DFT results

crystal	space group	case	expt.	theory	calculated electronic band gap [eV]
ordered Mg0.5Zn0.5O	Pm, no. 6	-	Mg0.5Zn0.5O (alloy, P63mc): band gap = 4.5 eV (film)	HSE06@PBE	3.55
Li7NbO6	R3	+2% biaxial strain in the (10-10) plane	-	HSE06@PBE	5.80
GeSi2C2Sn	Imm2, no. 44	-	-	r2SCAN meta-GGA	0.00
ordered WS1.5Se0.5	Cm, no. 8	P = 1 GPa	-	GFN1-xTB (tight binding)	1.57